formula  symmetry  system  functional  Debye temperature [K]  measured
AlSb  F-43m  -  HSE06  300  Debye temperature 292 K
tetragonal NiO$_{6}$Ta$_{2}$  P4$_{2}$/mnm, tetragonal  -  B3LYP  498  -
cubic Al$_{20}$LaTi$_{2}$  Fd-3m, cubic  -  PBE0  628  -
B1 SmTe  -  explicit 4f valence electrons  PBE0  190  Debye temperature 151 K (NaCl type, 298 K, diffraction, X-ray Debye-Waller factors)
orthorhombic In$_{4}$Se$_{3}$  Pnnm, orthorhombic  -  r2SCANh  182  Debye temperature 198 K (from elastic constants, ultrasonic pulse-echo)
YIG (Fe$_{5}$O$_{12}$Y$_{3}$)  -  -  HSE06  569  Debye temperature 385 K (garnet, powder, Fe at octahedral 16a site, from recoil-free fraction, Mössbauer absorption area)
Th3P4-type La$_{3}$Se$_{4}$  -  -  HSE06  208  Debye temperature 195 K (calorimetric)
half-Heusler TiCoSb  F-43m  -  HSEsol  449  Debye temperature 416 K (polycrystal, from elastic constants, from speeds of sound)
rock-salt CNb  Fm-3m, cubic  -  HSEsol  816  Debye temperature 740 K (NaCl type, from elastic constants)
chalcopyrite As$_{2}$CdSn  -  -  HSEsol  243  Debye temperature 234 K (from data near 4 K, thermal conductivity)
B2 CdTm  -  -  B3LYP  205  -
monoclinic K$_{3}$Mo$_{10}$O$_{30}$  C2/m, monoclinic  -  HSE06+D3  408  K0.30MoO3 (alloy, C2/m): Debye temperature 320 K (calorimetric, low-temperature specific heat)
pyrite-type NiSe$_{2}$  -  -  r2SCAN0  366  Debye temperature 297 K (calorimetric, near 0 K, from T^3 law)
skutterudite EuRu$_{4}$Sb$_{12}$  -  -  r2SCAN0  325  Debye temperature 262 K (filled skutterudite, single crystal, calorimetric, fitted together with an Einstein mode)
hcp Cd  P6$_{3}$/mmc, hexagonal  -  HSE06  206  Debye temperature 209 K (compiled low-temperature limit)
orthorhombic Sb$_{2}$Se$_{3}$  Pnma, orthorhombic  -  r2SCAN0  151  Debye temperature 177.1 K (calorimetric, PPMS relaxation calorimetry)